Crystal; Space group; System; Method; Remark; Highest-frequency Γ mode without LO–TO splitting [1/cm]; experiment
TaZrN2; P3m1; -; MACE-MPA-0 (machine-learned potential); "doubtful: it relaxed to a cell whose proportions differ from the given one's by over 8%; without LO-TO splitting"; 417; -
rorisite (CaFCl); P4/nmm; -; r2SCAN meta-GGA; without LO-TO splitting; 351; -
YCa; #221; -; PET-MAD-S 1.6 (machine-learned potential); without LO-TO splitting; 174; -
GaS; -; two-dimensional (2D) nanosheet, uniaxial strain of +6% in the sheet plane, transverse to the shortest primitive vector; r2SCAN meta-GGA; without LO-TO splitting; 350; -
Ge2SeSO6; #6; -; SevenNet-l3i5 (machine-learned potential); "doubtful: it relaxed to a cell whose proportions differ from the given one's by over 8%; without LO-TO splitting"; 856; -
Cs5SeCl3; #189; -; MACE-MPA-0+D3(BJ) (machine-learned potential); without LO-TO splitting; 183; -
cubic BaTiO3; Pm-3m; -; r2SCAN meta-GGA; without LO-TO splitting; 470; BaTiO3 (P4mm): highest zone-centre phonon = 519 cm⁻¹ (polycrystal, Raman)
β-MgCl2; #164; +0.5% (0001) biaxial strain; DFT-LDA; without LO-TO splitting; 352; -
NbS2; -; two-dimensional (2D) nanosheet, under an in-plane biaxial strain of +3%; DFT (PBE); without LO-TO splitting; 363; -
SnSiC2; #160; +1.6% (0001) biaxial strain; DFT (PBEsol); without LO-TO splitting; 794; -
In5P3As2; I-4m2; -; DFT (PBEsol); without LO-TO splitting; 318; -
Ga3Al3As5Sb; P3m1; -; DFT-LDA; without LO-TO splitting; 379; -
ZrSnSe4; P-4m2; -; DFT (PBE); without LO-TO splitting; 222; -
YbMg2SbBi; P3m1; -2.25% uniaxial strain along [0001], other dimensions held; SevenNet-l3i5 (machine-learned potential); without LO-TO splitting; 214; -
SnSiO4; #9; -; SevenNet-0 (machine-learned potential); without LO-TO splitting; 1081; -
GaBO3; R-3c; on the lattice of AlBO3; DFT (PBEsol); without LO-TO splitting; 1316; -